tetragonal ordered Hf0.5Ti0.5O2 in I41md, No. 109 by hybrid DFT (HSE06) → formation energy -3.37 eV per atom [experimental value: HfTiO4 (orthorhombic alpha-PbO2 type, disordered, Pbcn): formation enthalpy = -2034 kJ/mol, or -3.513 eV/atom (powder, 298 K, oxide-melt solution calorimetry with tabulated oxide enthalpies)]
monoclinic Ag2CdHg3Al2S8 in C2, No. 5 by hybrid DFT (HSE06) → formation energy -0.56 eV per atom
orthorhombic HfSbTe in Immm, No. 71 by TM (remark: doubtful: it includes the strain energy of another functional's geometry) → formation energy -0.73 eV per atom
ScAlGa2Nb4O16 in P1 by DFT (PBEsol) → formation energy -2.74 eV per atom
monoclinic CaAu3Sn3 in P21/m, No. 11 by DFT (PBEsol) → formation energy -0.40 eV per atom
orthorhombic CsTlCu2Cl4 in I222, No. 23 by DFT (LDA) (remark: doubtful: it includes the strain energy of another functional's geometry) → formation energy -1.04 eV per atom
TiW4 in I4/m by r2SCAN+rVV10 → formation energy -0.07 eV per atom
tetragonal Ni4AgAl5 in P4/mmm, No. 123 by r2SCAN+rVV10 → formation energy -0.54 eV per atom
trigonal Rh2Pt7 in P-31m, No. 162 by DFT (PBEsol) → formation energy 0.00 eV per atom
orthorhombic Pd2Ge3 in Pnma, No. 62 by hybrid DFT (HSE06) → formation energy -0.39 eV per atom
Ti2W in I4/mmm by optB88-vdW (remark: doubtful: it includes the strain energy of another functional's geometry) → formation energy 0.04 eV per atom
tetragonal triuranium silicide by DFT (r2SCAN) → formation energy -0.24 eV per atom [experimental value: formation enthalpy = -0.27 eV/atom (fluorine bomb calorimetry)]
orthorhombic Rb4Ag2PAs in Amm2, No. 38 by DFT (r2SCAN) → formation energy -0.44 eV per atom
MnSnS4 in P2/m, sheet, 1 layer by DFT (LDA) (remark: doubtful: it includes the strain energy of another functional's geometry) → formation energy -0.42 eV per atom
monoclinic Cr2CoIrC in C2/m, No. 12 by DFT (PBEsol) → formation energy -0.08 eV per atom
alpha-sodium aluminum hydride by DFT (PBEsol) → formation energy -0.15 eV per atom [experimental value: formation enthalpy = -27 kcal/mol, or -0.195 eV/atom (298 K, crystalline)]
monoclinic CuI2Br in P21/m, No. 11 by PET-MAD-S 1.6 (machine-learned potential) → formation energy -0.38 eV per atom
TiRuCoAl in F-43m by DFT (r2SCAN) → formation energy -0.76 eV per atom
Ge3C in Imm2 by DFT (PBEsol) → formation energy 0.63 eV per atom
LaRhPdSbAs in P4/nmm by r2SCAN+SOC (remark: doubtful: it includes the strain energy of another functional's geometry) → formation energy -1.07 eV per atom
Rb2SiH5F in I4mm by revTPSS (remark: doubtful: it includes the strain energy of another functional's geometry) → formation energy -0.76 eV per atom
PrCrO4 in I41/amd by DFT (r2SCAN) (remark: doubtful: it includes the strain energy of another functional's geometry) → formation energy -2.70 eV per atom
rhombohedral Y3N2 in R-3m, No. 166 by hybrid DFT (HSE06) (remark: doubtful: it includes the strain energy of another functional's geometry) → formation energy -1.42 eV per atom
monoclinic K2Fe2AlGaH12 in C2, No. 5 by DFT (LDA) (remark: doubtful: it includes the strain energy of another functional's geometry) → formation energy -0.30 eV per atom
monoclinic La4AuBr5 in C2/m, No. 12 by DFT (PBEsol) → formation energy -1.62 eV per atom
tetragonal CoGaGe in P4/nmm, No. 129 by DFT (PBEsol) → formation energy -0.27 eV per atom
monoclinic Rb3RhCl5F in Cm, No. 8 by DFT (PBEsol) → formation energy -1.65 eV per atom
tetragonal Zr2TiPd4Sb4 in I-42m, No. 121 by PET-MAD-S 1.6 (machine-learned potential) → formation energy -0.73 eV per atom
Mg2PbGe3Sn2Se8 in C2/m by DFT (r2SCAN) → formation energy -0.56 eV per atom
monoclinic K6H4ClF in C2/m, No. 12 by DFT (r2SCAN) → formation energy -1.03 eV per atom
Y2SbTe in P4/mmm by DFT (PBEsol) → formation energy -1.34 eV per atom
rhombohedral Mo2Mn3Co in R-3m, No. 166 by r2SCAN+rVV10 (remark: doubtful: the reference from which the result counts may be unsound) → formation energy 0.18 eV per atom